DFT results

compound & space group & case & functional & remark & result & measured \\
\hline
AgIn2NiBiSb & C2 & - & GAM & - & volume 23.0 Å³ per atom & - \\
Ge5STe4 & R-3m & - & MACE-MPA-0 (machine-learned potential) & without LO-TO splitting & highest Γ-point phonon frequency 190 cm-1 & - \\
MgHgZn2Se4 & P-4m2 & - & DFT-PBEsol & - & bulk modulus 56 GPa & - \\
YAlSe3 & #160 & cell parameters taken from BiAlSe3 & optB86b-vdW & - & calculated smallest valence-to-conduction band gap at the same k-point 1.880 eV & - \\
HfGa5 & #65 & - & DFT-PBEsol & - & DOS near E_F (about ±0.2 eV) 0.442 states/eV per atom & - \\
CsNa2BN2 & I4/mmm & - & DFT-PBEsol & without LO-TO splitting & highest Γ-point phonon frequency 1646 cm-1 & - \\
CaV2Ga4 & I4/mmm & - & DFT-HSE06 & - & elastic stiffness constant C33 251.8 GPa; elastic stiffness constant C44 70.25 GPa; isotropic Poisson ratio (VRH) 0.216; polycrystalline P-wave velocity 5.920 km/s; polycrystalline shear wave velocity 3.561 km/s; Debye temperature Θ_D from the average sound velocity 462.8 K & - \\
TeSe2 & R-3m & +3% biaxial strain in the (0001) plane & CHGNet 0.3.0+D3(BJ) (machine-learned potential) & doubtful: it relaxed to a cell whose proportions differ from the given one's by over 8% & volume 26.2 Å³ per atom & - \\
NaLuO2 & #194 & [1-100] axis strained by +2%, remaining dimensions unchanged & HSE06+BSE & - & index of refraction n at a wavelength of 589 nm accounting for electron-hole attraction 1.997 & - \\
ZrRuCu2 & #123 & - & DFT-PBEsol & - & elastic stiffness constant C13 135.9 GPa; elastic stiffness constant C33 244.2 GPa; elastic stiffness constant C44 104.5 GPa; free-carrier plasma energy averaged over all directions 2.922 eV; ħω_p,ab 3.036 eV; unscreened plasma frequency along c 2.682 eV & - \\
CrB4 & #71 & - & DFT-HSE06 & - & calculated E_g 0.00 eV & - \\
Sb2SiO5 & #36 & - & DFT-PBEsol & - & static ε_r 41.8 & - \\
FeCo2Al4 & #139 & - & DFT-r2SCAN & doubtful & minimum optical phonon frequency ω_min at the Γ point (imaginary modes negative) 124.6 cm-1 & - \\
Zr2PdSb3 & #115 & ε_biax = +1.5% in the (001) plane & DFT-HSE06 & - & minimum optical phonon frequency ω_min at the Γ point (imaginary modes negative) 50.13 cm-1 & - \\
NbZr5C6 & #164 & cell parameters taken from NbTi5C6 & SG4 & - & DOS near E_F (about ±0.4 eV) 0.205 states/eV per atom & - \\
Ag2CdGeSeS3 & Cm & - & DFT-HSE06 & - & calculated E_g 1.44 eV & - \\
ordered Ge0.25Si0.75 & #187 & - & DFT-PBEsol & without LO-TO splitting & highest Γ-point phonon frequency 492 cm-1 & Ge0.25Si0.75 (diamond-type random alloy, Fd-3m): highest zone-centre phonon = 502 cm⁻¹ (film, 300 K, Raman scattering) \\
Au2Al & #194 & - & DFT-PBEsol & - & calculated density 13.63 g/cm3; mean nearest-neighbor separation 2.584 angstrom; length of lattice vector a 3.184 angstrom; lattice parameter c 11.68 angstrom; average distance from the Al site to its 6 nearest neighbors 2.584 angstrom & - \\
Cs2MgSiS4 & #121 & - & PET-OMAD-S (machine-learned potential) & - & volume 27.2 Å³ per atom & - \\
RhCu3Al4 & #123 & - & DFT-HSE06 & - & calculated E_g 0.00 eV & - \\
zircon-type ZrSiO4 & - & ε_biax = +1.5% in the (110) plane & DFT-r2SCAN & - & minimum optical phonon frequency ω_min at the Γ point (imaginary modes negative) 146.7 cm-1; relative permittivity ε_r (electronic contribution, averaged over directions) 3.903; direction-averaged n(0) 1.976 & unstrained ZrSiO4 (zircon, I41/amd): electronic permittivity = 3.84 (at optical frequencies, approximate), refractive index = 1.95 (at 589 nm) \\
cubic double perovskite Ba2MgWO6 & - & - & DFT-r2SCAN & - & bulk modulus 137 GPa & bulk modulus = 137 GPa (powder, high-pressure equation of state) \\
Sr2TiSnO6 & #87 & - & vdW-DF3-opt2 & - & volume 12.7 Å³ per atom & - \\
Fr2K2OBrCl & #107 & - & DFT-HSE06 & - & calculated density 4.246 g/cm3; mean nearest-neighbor separation 2.937 angstrom; length of lattice vector a 5.299 angstrom; lattice parameter c 18.26 angstrom; average distance from Br to its 9 nearest neighbors 3.703 angstrom; average distance from Cl to its 9 nearest neighbors 3.667 angstrom & - \\
CsIrO2 & #164 & - & r2SCAN+D3(BJ)-ATM & - & electron effective mass m* 0.50 m0 & - \\
scheelite LuNbO4 & #88 & +1% equibiaxial strain in (001), other strain components zero & DFT-PBEsol & - & calculated smallest valence-to-conduction band gap at the same k-point 3.794 eV & - \\
CaAl2Te4 & Cccm & - & TASK & doubtful & reciprocal of the direction-averaged inverse hole effective mass 0.514 m0 & - \\
CaCd2Zn2Se5 & #160 & - & DFT (LDA) & - & volume 26.1 Å³ per atom & - \\
KNa4CuO2Se & #123 & - & MACE-MPA-0 (machine-learned potential) & without LO-TO splitting & highest Γ-point phonon frequency 626 cm-1 & - \\
InAlBP3 & Cm & - & AM05 & - & electron effective mass m* 0.34 m0 & - \\
Mg6SiO8 & #225 & - & DFT-r2SCAN & - & calculated density 3.499 g/cm3; mean nearest-neighbor separation 1.956 angstrom; length of lattice vector a 8.307 angstrom; average distance from the Si site to its 6 nearest neighbors 1.817 angstrom & - \\
MgSc2CAs & #123 & - & DFT-PBEsol & - & ΔH_f -0.67 eV per atom & - \\